Simulation summary

Task: estimate the r2SCAN+U+rVV10 result for AlCrCl<sub>6</sub> in C2.
Answer: net spin moment 0.38 μB/atom

Task: estimate the HSE06 result for KPuSn<sub>2</sub>F<sub>8</sub> in P-1.
Answer: theoretical band gap E<sub>g</sub> 3.64 eV

Q: What does r2SCAN+rVV10 give for Ca<sub>2</sub>La<sub>3</sub>Sb<sub>3</sub> in P6<sub>3</sub>/mcm?
A: The zz component of the Ca electric-field-gradient tensor in its principal axis system is 1.56 ×10²¹ V/m², the EFG asymmetry parameter η at the Ca site is 0.00, the abs(C<sub>Q</sub>) for Ca is 1.54 MHz, the highest NQR transition frequency for Ca is 0.329 MHz, the zz component of the La electric-field-gradient tensor in its principal axis system is -6.53 ×10²¹ V/m² and the EFG asymmetry parameter η at the La site is 0.38.

Task: estimate the r²SCAN result for La<sub>3</sub>Pt<sub>4</sub>Ge<sub>4</sub> in Immm.
Answer: enthalpy of formation -1.10 eV atom⁻¹

Task: estimate the HSE06 result for SrPtCl<sub>6</sub> in R-3m.
Answer: theoretical minimum direct band gap 2.80 eV, theoretical band gap including spin-orbit coupling 2.84 eV and theoretical minimum direct band gap with spin-orbit coupling 2.84 eV

Q: What does r²SCAN give for LiRaCuF6 in P312?
A: The net spin moment is 0.00 μB/atom.

Task: estimate the r²SCAN result for RbLaPdO<sub>3</sub> in C2/m.
Answer: electron DOS effective mass 1.7 m_0, N<sub>C</sub> (300 K) 5.8e+19 cm^-3, energy of the next conduction band above the lowest one 0.11 eV, effective mass of a hole (m*<sub>h</sub>) 3.3 m_0, m<sub>dh</sub>* 6.7 m_0 and N<sub>v</sub> at 300 K 4.3e+20 cm^-3

Q: What does HSE06 give for AgZnPS<sub>4</sub> in I-4?
A: The theoretical band gap E<sub>g</sub> is 3.56 eV.
Measurements on AgZnPS4 (Pna21) find a band gap of 2.76 eV (powder, optical gap).

Q: What does r²SCAN give for WMo<sub>3</sub>B<sub>4</sub> in Imm2?
A: The average volume of tungsten atoms by Bader partitioning is 12.9 Å^3, the average volume of molybdenum atoms by Bader partitioning is 12.5 Å^3 and the average volume of boron atoms by Bader partitioning is 8.0 Å^3.

Task: estimate the r²SCAN result for InGeF<sub>5</sub> in Immm.
Answer: in-plane electron mass 0.89 m_0, electron DOS effective mass 1.4 m_0, N<sub>C</sub> (300 K) 4.1e+19 cm^-3, energy of the next conduction band above the lowest one 1.78 eV, effective mass of a hole (m*<sub>h</sub>) 1.5 m_0 and in-plane hole effective mass 1.0 m_0

Task: estimate the r²SCAN result for FePd5Cu4 in P4/mmm.
Answer: enthalpy of formation -0.14 eV atom⁻¹

Q: What does r²SCAN give for Sr<sub>4</sub>PtN in C2/c?
A: The plasma energy is 2.13 eV, the √⟨v_F²⟩ is 3.27 ×10⁵ m/s, the ρ<sub>0λ</sub> product is 38.0 ×10⁻¹⁶ Ω m², the smallest principal plasma frequency is 1.27 eV, the maximum plasma energy ħω_p is 2.86 eV and the ρ × λ (best axis) is 23.7 ×10⁻¹⁶ Ω m².

Q: What does r2SCAN+U give for MgV<sub>4</sub>O<sub>4</sub>(PO<sub>4</sub>)<sub>4</sub> in P-1?
A: The zz component of the Mg electric-field-gradient tensor in its principal axis system is 1.32 ×10²¹ V/m², the EFG asymmetry parameter η at the Mg site is 0.59, the abs(C<sub>Q</sub>) for Mg is 6.35 MHz and the highest NQR transition frequency for Mg is 1.80 MHz.

Q: What does r²SCAN give for LaInO<sub>3</sub> in P6<sub>3</sub>cm?
A: The average partial charge on lanthanum by Bader partitioning is 2.16 e, the average partial charge on indium by Bader partitioning is 1.88 e and the average partial charge on oxygen by Bader partitioning is -1.35 e.

Task: estimate the r²SCAN result for LiRh3Si2 in P-3m1.
Answer: Rh-4d N(E<sub>F</sub>) per eV per Rh atom 0.33 and Si-3p N(E<sub>F</sub>) per eV per Si atom 0.17

Task: estimate the HSE06 result for PbBiO(PO<sub>4</sub>) in P-1.
Answer: theoretical band gap E<sub>g</sub> 4.67 eV

Q: What does r2SCAN+rVV10 shifted to the HSE06 gap give for Pd(NH3)4Cl2·4NH3 in P21/c?
A: The refractive index in the long-wavelength limit is 1.58, the electronic contribution to the dielectric constant is 2.48, the refractive index at 589 nm is 1.59, the long-wavelength birefringence is 0.021, the optical birefringence at 589 nm is 0.023 and the Abbe value is 50.

Task: estimate the r2SCAN+U+rVV10 result for Ag2MnCl4 in I-42m.
Answer: largest spin magnetic moment in an atom-centered sphere 4.34 μ_B

Q: What does r2SCAN+rVV10 give for Ag<sub>3</sub>NbTe<sub>4</sub> in P-43m?
A: The 5p orbital population per Te atom (occupied states) is 4.4 and the barycentre of the filled part of the Te 5p band referenced to the valence band edge E<sub>v</sub> is -2.58 eV.

Task: estimate the r2SCAN+rVV10 result for Y<sub>6</sub>AlSb<sub>2</sub> in P-62m.
Answer: g(E<sub>F</sub>) 0.69 per eV per atom

Task: estimate the r2SCAN+U result for Li<sub>2</sub>MgCoCl<sub>6</sub> in R3.
Answer: electron DOS effective mass 19 m_0, N<sub>C</sub> (300 K) 2.1e+21 cm^-3, ΔE to next CB (same spin) 0.64 eV, effective mass of a hole (m*<sub>h</sub>) 3.8 m_0, m<sub>dh</sub>* 6.5 m_0 and N<sub>v</sub> at 300 K 4.2e+20 cm^-3

Task: estimate the r2SCAN+U result for CaFeF<sub>4</sub> in I4/mcm.
Answer: ρ<sub>calc</sub> 3.75 g/cc

Task: estimate the r²SCAN result for AuCu3-type UGe<sub>3</sub> in Pm-3m.
Answer: average partial charge on uranium by Bader partitioning 1.36 e and average partial charge on germanium by Bader partitioning -0.45 e

Task: estimate the HSE06 result for RaGa(BO<sub>3</sub>)F<sub>2</sub> in P6<sub>3</sub>/m.
Answer: theoretical minimum direct band gap 7.22 eV, theoretical band gap including spin-orbit coupling 6.85 eV and theoretical minimum direct band gap with spin-orbit coupling 7.14 eV

Task: estimate the r2SCAN+rVV10 result for HgSnSe in Cmme.
Answer: 5d orbital population per Hg atom (occupied states) 10, occupied Hg 5d band center relative to the Fermi level -7.18 eV, 5s orbital population per Sn atom (occupied states) 1.9, occupied Sn 5s band center relative to the Fermi level -6.46 eV, 5p orbital population per Sn atom (occupied states) 1.9 and 4p orbital population per Se atom (occupied states) 4.5

Task: estimate the r2SCAN+rVV10 result for Tl<sub>3</sub>OCl in P6<sub>3</sub>/mmc.
Answer: 6s orbital population per Tl atom (occupied states) 1.7, barycentre of the filled part of the Tl 6s band referenced to the valence band edge E<sub>v</sub> -4.17 eV, 6p orbital population per Tl atom (occupied states) 0.8, barycentre of the filled part of the Tl 6p band referenced to the valence band edge E<sub>v</sub> -3.40 eV, 2p orbital population per O atom (occupied states) 4.9 and barycentre of the filled part of the O 2p band referenced to the valence band edge E<sub>v</sub> -2.27 eV

Q: What does r²SCAN give for Pt<sub>2</sub>Zn<sub>3</sub>In<sub>2</sub> in P6<sub>3</sub>/mmc?
A: The plasma energy is 6.26 eV, the √⟨v_F²⟩ is 8.71 ×10⁵ m/s, the ρ<sub>0λ</sub> product is 11.7 ×10⁻¹⁶ Ω m², the smallest principal plasma frequency is 5.73 eV, the maximum plasma energy ħω_p is 6.51 eV and the ρ × λ (best axis) is 11.0 ×10⁻¹⁶ Ω m².

Q: What does r2SCAN+rVV10 give for SrYCuTeSe2 in Cmcm?
A: The effective mass of electrons along the crystallographic a axis is 0.33 m_0, the c-axis electron effective mass is 1.1 m_0 and the electron effective mass along [010] is 1.6 m_0.

Task: estimate the r2SCAN+rVV10 result for La<sub>8</sub>P<sub>3</sub>OTe<sub>4</sub> in R-3m.
Answer: ρλ product along the least favorable axis 72.2 ×10⁻¹⁶ Ω m²

Q: What does r2SCAN+U give for Cu2Mg3(PO4)3 in C2/c?
A: The theoretical band gap E<sub>g</sub> is 1.19 eV.

Q: What does r²SCAN give for LaAg6F12 in R-3?
A: The enthalpy of formation is -1.87 eV atom⁻¹.

Task: estimate the r²SCAN result for CoPd<sub>2</sub>Al<sub>3</sub> in P4/mmm.
Answer: spectral width of the indefinite-permittivity range 0.00 eV and mean interband ε″ (800–2500 nm) 27